Computed values

| compound | symmetry | system | functional | calculated energy band gap [eV] | experimental value |
|---|---|---|---|---|---|
| tetragonal VCr7 | I4/mmm | - | LDA | 0.0 | - |
| LuCuAs2 | P4/nmm | (100) surface, 3.8 Å film | vdW-DF | 0.0 | - |
| cubic CaScZnGa(110) surface | F-43m | film 12.2 angstroms in thickness | HSE | 0.0 | - |
| tetragonal USbSe | P4/nmm | - | HSE | 0.0 | - |
| tetragonal NbMoN(100) surface | P4/nmm | film 9.2 angstroms in thickness | HISS | 0.0 | - |
| rhombohedral NaLuO2 | R-3m | - | r²SCAN | 4.4 | - |
| tetragonal ordered In0.75Ga0.25P | I-42m | - | LDA | 0.5 | In0.75Ga0.25P (P63mc): band gap 1.6 eV (nanostructure, 10 K, photoluminescence assigned to band-to-band emission) |
| orthorhombic Fe5Co6Si | Immm | - | HSE | 0.0 | - |
| rhombohedral BaBi2B2O7 | R32 | - | DD-RSH-CAM | 4.7 | - |
| half-Heusler TiNiGe | - | - | GW (G₀W₀@r²SCAN) | 0.9 | - |
| monoclinic Ba2Bi2O2Te3 | C2/m | - | r²SCAN | 1.5 | - |
| monoclinic Cs2BeO2(010) surface | C2/m | film 8.8 angstroms in thickness | HSEsol | 2.9 | - |
| FePt2Ni6 | C2/m | (001) surface, 7.2 Å film | HSE | 0.0 | - |
| cubic PuB12(001) surface | Fm-3m | film 3.7 angstroms in thickness | HSE | 0.0 | - |
| monoclinic NbMoS4 | Cm | freestanding sheet, 1L | r²SCAN+rVV10 | 0.0 | - |
| tetragonal Ca5PdAg4(110) surface | P4/mmm | film 5.1 angstroms in thickness | HSE | 0.0 | - |